Simulation summary

| formula | space group | case | theory | V/N [Å³ per atom] | lab value |
|---|---|---|---|---|---|
| NaNbO2 | P63/mmc | - | DFT-LDA | 10.4 | volume = 11.01 Å³/atom (diffraction) |
| LuBi2O4Cl | P4/mmm | - | optB88-vdW | 17.1 | volume = 16.18 Å³/atom (diffraction) |
| Sr2Bi | I4/mmm | - | GGA-PBEsol | 37.9 | volume = 36.98 Å³/atom (diffraction) |
| BN | P-6m2 | - | r2SCAN+rVV10 | 8.7 | BN (F-43m): volume = 5.91 Å³/atom (diffraction) |
| RuIrAgCu | P3m1 | - | PET-MAD-S 1.6 (machine-learned potential) | 14.2 | - |
| Al3N2P | P3m1 | - | PET-MAD-S 1.6 (machine-learned potential) | 13.2 | - |
| ordered Ge0.75Si0.25 | P-4m2 | - | GGA-PBEsol | 22.0 | - |
| LaSc3As4 | Pm-3m | - | DFT-LDA | 21.7 | - |
| rock salt strontium sulfide | Fm-3m | - | GGA-PBE | 27.9 | volume = 27.27 Å³/atom (diffraction) |
| ZrHfC2 | P4/mmm | - | PET-OMat-S (machine-learned potential) | 12.8 | - |
| CdTe (cadmium telluride) | - | - | MS2 | 34.2 | volume = 34.01 Å³/atom (diffraction) |
| ZrNbC2 | P-3m1 | - | GGA-PBEsol | 12.5 | - |
| ScInAlN3 | P3m1 | +1% uniaxial strain along [0001] | DFT-LDA | 10.5 | - |
| D022 TiAl3 | I4/mmm | at 6 GPa | r2SCAN meta-GGA | 14.9 | - |
| Hf2MoNbN4 | I-4m2 | - | GGA-PBE | 11.1 | - |
| ordered In0.5Al0.5P0.5As0.5 | P3m1 | - | PET-MAD-S 1.6+D3(BJ) (machine-learned potential) | 23.9 | - |